{"formula": "GaAlP2", "sg": "R3m", "case": "-4.5% biaxial strain in the (0001) plane", "xc": "GFN1-xTB (tight binding)", "V/N [A^3/atom]": 21.5}
{"formula": "NiAsSe3", "sg": "C2/m", "xc": "rev-vdW-DF2", "V/N [A^3/atom]": 20.9}
{"formula": "Ga3P2N", "sg": "Cmc2_1", "case": "uniaxial strain ε = +0.8% along [001]", "xc": "vdW-DF-cx", "V/N [A^3/atom]": 17.4}
{"formula": "Hf3CN2", "sg": "P2_1/m", "case": "(001) biaxial strain, ε = +2%", "xc": "DFT-PBEsol", "V/N [A^3/atom]": 11.9}
{"formula": "HfNbO4", "sg": "P-4m2", "xc": "SevenNet-0 (machine-learned potential)", "V/N [A^3/atom]": 11.2}
{"formula": "VSe2", "sg": "Pnnm", "xc": "DFT-PBE", "V/N [A^3/atom]": 19.5}
{"formula": "GeSn2", "sg": "I-4m2", "xc": "r2SCAN+rVV10", "V/N [A^3/atom]": 30.5}
{"formula": "K6ZnS4", "sg": "P6_3mc", "case": "uniaxial strain ε = +1.5% along [11-20]", "xc": "DFT-PBE", "V/N [A^3/atom]": 29.9}
{"formula": "A15 V3Ge", "xc": "DFT-PBEsol", "V/N [A^3/atom]": 13.0, "expt.": "volume 13.55 Å³/atom (diffraction)"}
{"formula": "rhodium silicide (RhSi)", "sg": "P2_1/c", "xc": "DFT-PBE", "V/N [A^3/atom]": 13.6, "expt.": "volume 13.04 Å³/atom (diffraction)"}
{"formula": "Sc3In2N5", "sg": "R-3m", "case": "+0.8% biaxial strain in the (0001) plane", "xc": "DFT-PBEsol", "V/N [A^3/atom]": 11.9}
{"formula": "zirconium titanate (ZrTiO4)", "sg": "Cmmm", "case": "(100) biaxial strain, ε = -2.4%", "xc": "optB88-vdW", "V/N [A^3/atom]": 11.4}